DFT results

W₂S₃Te (Pmc2₁) (-2.4% strain applied along the [100] axis) was studied in PBE+D3(BJ), where its static dielectric constant equals 13.5.
LuScO3 (P3m1) was studied in SevenNet-l3i5 (machine-learned potential), where its formation energy from the elements equals -3.51 eV/atom.
Within WC, V₂CO (R3̄m) ((0001) in-plane biaxial strain of +2%) (remark: doubtful: it includes the strain energy of another functional's geometry) is found to have a total energy per atom referenced to zero strain of 13.49 meV atom⁻¹.
HfTi₂W₃N₆ (P3m1) ((0001) in-plane biaxial strain of +2%) was studied in vdW-DF, where its DOS near EF (about ±0.4 eV) equals 0.409 states/eV per atom.
AgTiS₂ (R3m) (cell parameters taken from AgZrS₂) was studied in GGA-PBE, where its magnetic moment per atom equals 0.22 μB/atom.
Within GGA-PBE, NiRu (P4/mmm) (remark: without LO-TO splitting) is found to have a maximum zone-center phonon frequency (no LO-TO splitting) of 236 cm-1.
In experiments on CdGa2S4 (I-4), the volume is 22.37 Å³/atom (diffraction). Within SCAN, defect chalcopyrite cadmium gallium sulfide is found to have a V/N of 22.7 Å³ per atom.
Within PET-OMat-S (machine-learned potential), CoAl₃ (P6̄m2) (remark: without LO-TO splitting) is found to have a maximum zone-center phonon frequency (no LO-TO splitting) of 352 cm-1.
Within GGA-PBE, Nb₃TaO₈ (C222) (P = 4 GPa) (remark: doubtful: the average over energy may be far from the value at the Fermi level itself, and can even change the other way) is found to have a DOS near EF (about ±0.4 eV) of 0.199 states/eV per atom.
Within GGA-PBE, Cu₃AgBr₄ (P4̄3m) ((001) in-plane biaxial strain of -2%) is found to have a calculated density of 5.084 g/cm3, a ⟨dNN⟩ of 2.518 Å, a shortest Ag nearest-neighbour distance of 2.697 Å, a longest Ag–X distance (X = first-shell neighbor) of 2.697 Å and an out-of-plane strain normal to (001) of 3.075 %.
CoMn (Pm3̄m) was studied in GGA-PBEsol, where its DOS near EF (about ±0.2 eV) equals 0.909 states/eV per atom, its Fermi-surface average of vF equals 2.959 10⁵ m/s, its spin polarization near the Fermi level equals 80.34 % and its largest atomic spin magnetic moment equals 2.733 μ_B.
Within TPSS, an ultrathin sheet of CoIrCl₆ is found to have a VBM depth below vacuum of 6.45 eV.
Within GGA-PBEsol, ScAlN2 (R-3m) (R-3m order with 38% unlike pairs) is found to have an energy relative to the R3̄m ordering with 25% unlike pairs of -0.091 meV atom⁻¹.
Within r²SCAN, ScGa2AlO6 (R3) (R3 order with 54% unlike pairs) (remark: doubtful: it includes the strain energy of another functional's geometry) is found to have a formation energy from the elements of -2.81 eV/atom.
Within PET-OMAD-S (machine-learned potential), NbCoPb (F4̄3m) is found to have a lowest Γ-point phonon frequency excluding acoustic modes (imaginary reported as negative) of 181.1 cm-1.
Within MACE-MPA-0 (machine-learned potential), ZrHf3O8 (C222) is found to have a bulk modulus of 162 GPa.
An ultrathin sheet of WReS₄ (uniaxially strained by +2% along a shortest lattice vector, transverse dimensions unchanged) was studied in GGA-PBEsol, where its workfunction equals 4.26 eV.
An ultrathin sheet of SnGeHf₂O₆ (in-plane εxx = εyy = +1%) was studied in SevenNet-0 (machine-learned potential), where its total energy per atom referenced to zero strain equals 1.753 meV atom⁻¹ and its average in-plane stress σ2D (+ tensile, − compressive) equals 1.115 N/m.
In experiments on In3AlP4 (alloy, P63mc), the band gap is 2.05 eV (nanostructure, 300 K, cathodoluminescence). Within GGA-PBEsol, In₃AlP₄ (R3m) ((0001) in-plane biaxial strain of -2%) is found to have a calculated minimum direct band gap of 0.997 eV.
Au4SSe (Amm2) was studied in GGA-PBE (remark: doubtful), where its V/N equals 25.8 Å³ per atom.
GaB₃N₃P (Pmm2) (P = 2 GPa) was studied in GLLB-SC (remark: doubtful), where its conduction-band effective mass equals 0.65 m_0.
In experiments on LaZnSbO (P4/nmm), a = 4.227, c = 9.538 Å (ZrCuSiAs type, tetragonal, 300 K, X-ray diffraction). Within GGA-PBE, LaZnSbO (P4/nmm) is found to have a cell parameter a of 4.246 Å, a c of 9.653 Å, a calculated density of 6.527 g/cm3 and a ⟨dNN⟩ of 2.580 Å.
Within GGA-PBEsol, Pb2ZrTiO6 (I4mm) (+0.8% uniaxial strain along [001]) is found to have a mean lateral strain ε_lat of -0.201 %.
Within GFN1-xTB (tight binding), CuPt-ordered InAlP₂ is found to have a V/N of 23.8 Å³ per atom.
Within GGA-PBE, GeSnSTe (R3m) is found to have a calculated density of 5.391 g/cm3, a ⟨dNN⟩ of 2.804 Å, a cell parameter a of 4.173 Å, a c of 21.51 Å and an average distance from the Ge site to its 6 nearest neighbors of 2.959 Å.
In4GaAl2P7 (R3m) (-3% uniaxial strain along [0001]) was studied in GGA-PBEsol, where its V/N equals 22.8 Å³ per atom.
Within r²SCAN, an ultrathin sheet of GaSe (gallium(II) selenide) is found to have a CBM depth below vacuum of 3.84 eV.
PHF2 (P212121) (+2% biaxial strain in the (001) plane) was studied in r2SCAN+D3(BJ), where its cell parameter a equals 4.352 Å, its b-axis length equals 6.219 Å, its c equals 7.474 Å, its calculated density equals 2.298 g/cm3, its ⟨dNN⟩ equals 1.508 Å and its shortest F nearest-neighbour distance equals 1.601 Å.
Sr2RuO2S2 (I4/mmm) (+1.5% biaxial strain in the (110) plane) was studied in CHGNet 0.3.0 (machine-learned potential), where its V/N equals 18.5 Å³ per atom.
When unstrained KSrCO3F (P-6m2) is measured, the optical gap is 6.36 eV (single crystal, UV transmission cut-off wavelength). KSrCO₃F (P6̄m2) (cell parameters taken from KCaCO₃F) was studied in GLLB-SC, where its calculated minimum direct band gap equals 8.896 eV.
Within SevenNet-0 (machine-learned potential), KCo₂Se₂ (I4/mmm) is found to have a V/N of 20.2 Å³ per atom.
Pt2Al9 (P21/c) was studied in GGA-PBEsol, where its DOS near EF (about ±0.4 eV) equals 0.272 states/eV per atom.